DFT-r2SCAN run on BaSrSc₄O₈ in P1, No. 1 finished: calculated smallest direct gap = 4.345 eV
DFT-HSE06 run on cubic perovskite PbSnO₃ finished: calculated smallest direct gap = 4.168 eV, median energy of the optical transitions = 7.725 eV; vs measured: PbSnO3 (Fd-3m): band gap = 2.8 eV (powder, UV-vis diffuse reflectance)
DFT-r2SCAN run on Ba4Hf3S10 in I4/mmm finished: calculated smallest direct gap = 1.368 eV
DFT-PBEsol run on LiAg₂BiCl₆ in R3, No. 146 finished: calculated smallest direct gap = 2.809 eV
rev-vdW-DF2 run on 1T-HfSe2 in P-3m1, +1.12% shear strain between [11-20] and [1-100] finished: calculated smallest direct gap = 1.312 eV; vs measured: unstrained HfSe2 (1T, P-3m1): smallest direct gap = 2.02 eV (reflectivity)
DFT-HSE06 run on Ca₃SiO in Imma, No. 74 finished: calculated smallest direct gap = 0.615 eV; vs measured: band gap = 0.87 eV (powder, diffuse reflectance)
r2SCAN0 run on CdZnSeTe in Cc finished: calculated smallest direct gap = 2.713 eV
r2SCAN+rVV10 run on HgGaBr4 in P-1 finished: calculated smallest direct gap = 2.784 eV